With DFT-r2SCAN, we obtain for pyrite-type CoPS an E_f of -0.6 eV/atom.
Calculations on VCdInBr6 (P312) (on the lattice of InMnVBr6) with optB86b-vdW yield a density of states within about 0.2 eV of the Fermi energy of 0.629 states/eV per atom, a spin polarisation of the electronic states near the Fermi level of 72.66 % and a largest on-site spin moment of 2.168 μ_B.
With PET-OMat-S (machine-learned potential), we obtain for Li6ZrSn (Amm2) a frequency of the lowest Γ-point optical mode (negative values denote imaginary frequencies) of 15.73 cm-1.
Calculations on Al2Ga2PAs3 (Fmm2) (+1.5% biaxial strain in the (001) plane) with PET-OMat-S (machine-learned potential) yield a strain energy of 3.563 meV/atom and a mean in-plane stress σ_∥ (positive = tensile) of 1.604 GPa.
With DFT-PBEsol, we obtain for Cu3N (Pm-3m) (+1.6% biaxial strain in the (110) plane) a volume of 14 Å³ per atom. In experiments on unstrained Cu3N (Pm-3m), the volume is 13.87 Å³/atom (diffraction).
Calculations on MgLi2I4 (Cmmm) with HSE06+BSE yield an exciton binding energy (lowest direct state) of 0.480 eV, an energy of the lowest optically active exciton of 4.101 eV and a refractive index at 589 nm including excitonic effects of 2.192.
Calculations on GaAlIn2Se4 (Cm) with DFT-HSE06 yield an a-axis lattice constant of 6.366 Å, a b lattice parameter of 12.73 Å, a volumetric mass density of 4.717 g cm⁻³, a nearest-neighbor distance averaged over all atoms of 2.549 Å, a conventional-cell β of 119.2 ° and a minimum first-shell distance around Al of 2.369 Å.
Calculations on RhTa (Cmcm) with PET-MAD-S 1.6 (machine-learned potential) (remark: without LO-TO splitting) yield a maximum zone-center phonon frequency (no LO-TO splitting) of 215 cm-1.
Calculations on FrAgCuPo2 (I-4m2) with rev-vdW-DF2 (remark: doubtful: it includes the strain energy of another functional's geometry) yield an E_f of -0.2 eV/atom.
With DFT (LDA), we obtain for BeOsSi (I4mm) an E_f of -0.5 eV/atom.
Calculations on BiAl6Ba2Sb (Amm2) with DFT-r2SCAN (remark: without LO-TO splitting) yield a maximum zone-center phonon frequency (no LO-TO splitting) of 324 cm-1.
Calculations on MgSrGe (Pnma) with DFT-HSE06 yield a computed bandgap of 0.4 eV.